Q: What does GLLB-SC give for cubic BaZrO3 [Pm-3m] (at 8 GPa, started as R3m)?
A: The theoretical smallest direct gap is 6.425 eV.
In experiments on BaZrO3 (cubic perovskite, Pm-3m) at ambient pressure, the smallest direct gap is 4.86 eV (UV-visible transmittance).

Q: What does DFT (PBEsol) give for a two-dimensional crystal of ClGePSn (in-plane strain: +1.5%, biaxial)?
A: The ionisation energy is 5.59 eV.

Task: estimate the rev-vdW-DF2 result for BiMnTe₃ [C2/m] ([001]–[010] shear strain: +4.5%).
Answer: largest local magnetic moment (spin contribution) 2.920 μ_B, strain energy per atom 0.089 meV atom⁻¹ and shear stress τ 0.019 GPa

Task: estimate the DFT (PBEsol) result for HfSi₅W₃ [Cm].
Answer: cell volume per atom 14.7 Å³ per atom

Q: What does DFT (PBE) give for rock-salt OZn?
A: The enthalpy of formation is -1.29 eV atom⁻¹.
Experiment gives OZn (zincite, P63mc) a formation enthalpy of -348.3 kJ/mol (298 K).

Q: What does SevenNet-0 (machine-learned potential) give for Sn4S5Se3 [Cm] (remark: without LO-TO splitting)?
A: The maximum zone-center phonon frequency (no LO-TO splitting) is 270 1/cm.

Q: What does rVV10 give for Cd2SSe [Amm2] (remark: doubtful)?
A: The mean density of states in a window of roughly ±0.2 eV centred on EF is 0.057 states/eV per atom.

Task: estimate the GFN1-xTB (tight binding) result for ordered Sn₀.₂₅Si₀.₂₅Ge₀.₅ [R3m].
Answer: cell volume per atom 25.5 Å³ per atom

Q: What does DFT (PBE) give for B₅CMg₃ [Amm2] (biaxial ε∥ = -1.2%, (010) plane)?
A: The mean density of states in a window of roughly ±0.2 eV centred on EF is 0.148 states/eV per atom, the strain energy per atom is 3.689 meV atom⁻¹ and the avg. in-plane stress (+ = tension) is -5.107 GPa.

Task: estimate the PET-OMat-S (machine-learned potential) result for CuNd₂O₄ [I4/mmm] ([100] axis strained by +4.5%, remaining dimensions unchanged).
Answer: strain energy per atom 18.71 meV atom⁻¹ and tension-positive uniaxial stress 9.163 GPa

Task: estimate the DFT (PBE) result for CaClNSr [R3m] (biaxial ε∥ = +1.2%, (0001) plane).
Answer: strain energy per atom 2.328 meV atom⁻¹ and avg. in-plane stress (+ = tension) 1.434 GPa

Task: estimate the DFT (PBE) result for AuCo9In2 [Cmmm] (at 6 GPa).
Answer: mean density of states in a window of roughly ±0.4 eV centred on EF 1.423 states/eV per atom, spin polarisation near the Fermi level -76.68 % and largest local magnetic moment (spin contribution) 1.590 μ_B

Q: What does DFT (PBEsol) give for S₈Sn₃V [Pmm2]?
A: The magnetization M is 0.07 μB per atom.

Task: estimate the MACE-MPA-0 (machine-learned potential) result for ordered Ba₀.₅Sr₀.₅Zr₀.₅Ti₀.₅O₃ [Pmm2] (biaxial ε∥ = +1.5%, (001) plane).
Answer: strain energy per atom 5.395 meV atom⁻¹ and avg. in-plane stress (+ = tension) 4.035 GPa

Task: estimate the DFT (PBEsol) result for a two-dimensional crystal of AsO₈PSb₂ (remark: doubtful).
Answer: directionally averaged hole effective mass (harmonic mean) 0.740 m0

Task: estimate the DFT (PBE) result for a sheet of NiBr2.
Answer: electron affinity (EA) 5.18 eV

Q: What does PBE+D3(BJ) give for ordered GaTe₀.₅Se₀.₅ [P6̄m2] (at 3 GPa) (remark: without LO-TO splitting)?
A: The maximum zone-center phonon frequency (no LO-TO splitting) is 308 1/cm.

Task: estimate the DFT (LDA) result for D022 Al₃Nb.
Answer: mean density of states in a window of roughly ±0.2 eV centred on EF 0.129 states/eV per atom

Task: estimate the PET-OMat-S (machine-learned potential) result for ordered Sn₁.₅GeSi₀.₅N₄ [C2/m] ([001] axis strained by +2%, remaining dimensions unchanged).
Answer: strain energy per atom 5.518 meV atom⁻¹ and tension-positive uniaxial stress 7.550 GPa

Task: estimate the PBE+D3 result for Ag₄COTe₆ [P6̄2m].
Answer: mean density of states in a window of roughly ±0.4 eV centred on EF 0.500 states/eV per atom

Q: What does DFT (PBE) give for O3-NaO₂Sc [R3̄m] (biaxial ε∥ = +1.5%, (0001) plane)?
A: The strain energy per atom is 4.931 meV atom⁻¹ and the avg. in-plane stress (+ = tension) is 4.468 GPa.

Task: estimate the AM05 result for Ni [Fm-3m].
Answer: elastic Debye temperature θD 516.5 K
When it is measured, the Debye temperature is 441 K (calorimetric, limit at 0 K).

Q: What does DFT (PBEsol) give for FeO₂Se₂Ta [P2/m] (ε_[001] = -1.5%, uniaxial)?
A: The cell volume per atom is 15.6 Å³ per atom.

Task: estimate the DFT (r2SCAN) result for SnSi7 [Pmm2] (at 2 GPa).
Answer: cell volume per atom 21.2 Å³ per atom

Task: estimate the DFT (PBE) result for Ta3Mn8Al [P3m1].
Answer: cell volume per atom 12.8 Å³ per atom

Q: What does MACE-MPA-0 (machine-learned potential) give for a two-dimensional crystal of ordered W₀.₅Mo₀.₅Se₂ (uniaxial ΔL/L0 = +0.75% along the in-plane direction orthogonal to a shortest lattice vector)?
A: The lowest zone-center optical phonon frequency (negative if imaginary) is 101.8 1/cm.

Task: estimate the DFT (PBE) result for rock-salt IRb (at 1.5 GPa).
Answer: theoretical band gap 3.87 eV
In experiments on IRb (Fm-3m) at ambient pressure, the band gap is 5.8 eV.

Task: estimate the DFT (PBEsol) result for Sr2HfTiO6 [Pmm2].
Answer: ρ 6.338 g/cm^3, mean NN distance 2.087 angstrom, a-axis lattice constant 4.022 angstrom and b-axis length 7.947 angstrom

Task: estimate the PBE+D3(BJ) result for ReSTe₃V [P3m1].
Answer: cell volume per atom 21.1 Å³ per atom

Q: What does PBE+D3(BJ) give for ordered In₀.₂₅Ga₀.₇₅Se₀.₇₅S₀.₂₅ [P3m1] (biaxial ε∥ = +1.6%, (0001) plane)?
A: The cell volume per atom is 25.2 Å³ per atom.

Q: What does PBE+D3(BJ) give for Hf₂Se₆Zr [P3̄m1] (biaxial ε∥ = -2.4%, (0001) plane)?
A: The strain energy per atom is 12.41 meV atom⁻¹ and the avg. in-plane stress (+ = tension) is -3.326 GPa.

Q: What does DFT (PBEsol) give for ordered Ba₀.₅Ca₀.₅HfO₃ [Pm] (ε_[010] = +2.25%, uniaxial) (remark: doubtful)?
A: The directionally averaged hole effective mass (harmonic mean) is 1.502 m0.